First-principles data

Formula & Symmetry & Case & measured & Functional & Calculated band gap E$_g$ [eV] \\
\hline
C$_{14}$H$_{10}$N$_2$ & P2$_1$/c & under 1 GPa & - & B3PW91 & 3.7 \\
Sr6IrO & P-31m & on the lattice of Ba6IrO & - & r²SCAN+rVV10 & 0.0 \\
Hf3V4N7 & C2/m & on the lattice of Hf3Nb4N7 & - & HSE & 0.0 \\
PdNi$_5$Te$_6$Se$_2$ & R3m & under 2 GPa & - & GGA-PBEsol & 0.0 \\
Hg$_3$MgTe$_4$ & R3m & - & - & HSE12 & 0.7 \\
ZnPbHg$_6$S$_8$ & Pm & at the lattice parameters of ZnPbHg$_6$Se$_8$ & - & PBEsol+D3(BJ) & 0.2 \\
C$_6$H$_4$ClN$_3$ & P-1 & under 1.5 GPa & - & rVV10 & 2.6 \\
NaH$_6$PO$_6$ & P2$_1$2$_1$2$_1$ & under 2.5 GPa & - & DD-r²SCANH & 10.5 \\
Cr$_3$Rh$_{13}$ & Amm2 & - & - & WC & 0.0 \\
Al4Pb & P-3m1 & - & - & HSE & 0.0 \\
Cd$_2$HgZn$_2$Te$_5$ & R3m & R3m-type order, 30% pairs of dissimilar atoms & - & HSE & 1.1 \\
NbAs & Cmcm & - & NbAs (I41md): band gap 0 eV (metallic, no gap) & HSE & 0.0 \\
IrPtAg3Al5 & P4mm & on the lattice of IrPtNi3Al5 & - & BEEF-vdW & 0.0 \\
Al$_8$PAs$_5$Sb$_2$ & R3m & - & - & GGA-PBEsol & 0.4 \\
ScLuO$_3$ & R-3c & - & - & HSE & 4.7 \\
CGa$_4$F$_6$O & R3m & under 1 GPa & - & LDA & 2.9 \\
PtMnPb$_2$O$_6$ & R-3 & - & - & HSE & 0.0 \\
Te$_2$Se & R3m & - & - & M06-SX & 1.0 \\
C$_5$FeS$_5$ & C2/c & - & - & r²SCAN+rVV10 & 2.1 \\
RbCuC$_2$ & P4$_2$/mmc & - & - & r²SCAN & 2.0 \\
GaAlN2 & Cm & -1.6% biaxial strain in the (001) plane & - & LDA & 3.2 \\
Sr$_2$FeZnO$_6$ & Fm-3m & under 3 GPa & - & r²SCAN & 0.0 \\
Ni7Pd9 & I4/mmm & - & - & HSE & 0.0 \\
Li$_3$SbO$_4$ & I4/mmm & - & - & HSE & 3.5 \\
Cs3Na3Sb2 & P3m1 & on the lattice of Cs3Na3Bi2 & - & HSE & 0.5 \\
2H graphite (C) & - & [11-20]–[0001] shear strain: +1.5% & unstrained C (graphite, P63/mmc): band gap 0.0 eV (0 K) & HSE & 0.0 \\
Co5NiS8 & F-43m & - & - & r²SCAN & 0.0 \\
Zn$_4$SSePo$_2$ & I-42m & uniaxial [110] strain of +2% & - & r²SCAN & 0.5 \\
Na$_2$CrO$_4$ & R-3 & +1% (0001) biaxial strain, out-of-plane dimension fixed & - & rVV10 & 2.9 \\
GaCl$_3$ & P-1 & under 2 GPa & - & HSE06+D3(BJ) & 5.0 \\
SiF4 & C2/c & - & - & B3LYP & 10.4 \\
ScSn2TaO6 & Fm-3m & - & - & HSE & 2.8 \\